Simulation summary

crystal; space group; system; method; calculated VBM–CBM gap [eV]; experiment
ordered Ge0.5Si0.5C; P-6m2; under 4.5 GPa; TM; 1.23; -
Rb2AuH5; I4mm; (001) plane strained biaxially by +1.2%; HSE06 hybrid DFT; 2.60; -
Hf3TaC2N2; Cmmm; lattice fixed to that of Hf3ZrC2N2; HSE06 hybrid DFT; 0.00; -
MgMoN2; P63/mmc; -; vdW-DF3-opt1; 0.77; -
Sr2TlTaO6; Fm-3m; -; DD-r2SCANH; 5.28; -
InGa4AlN6; P3m1; -; HSE06 hybrid DFT; 2.24; -
CoSn; P21/m; -; r2SCAN+rVV10; 0.00; CoSn (P6/mmm): band gap = 0 eV (metallic, no gap)
SeO3; Pnna; -; optB88-vdW; 1.07; -